DFT results

Crystal, Space group, experiment, Method, Remark, Heat of formation [eV per atom]
rutile CrO2, P42/mnm, "formation enthalpy = -599 kJ/mol, or -2.07 eV/atom (298 K, thermochemical tables)", r2SCAN meta-GGA, -, -2.2
VCl3, R-3, formation enthalpy = -560.66 kJ/mol (298 K), BLYP, it relaxed far from the starting structure, -1.3
rock-salt NbC, Fm-3m, formation enthalpy = -134.9 kJ/mol (298 K), rev-vdW-DF2, -, -0.6
cubic YbAl2 (ytterbium dialuminide), No. 227, -, revPBE, -, -0.4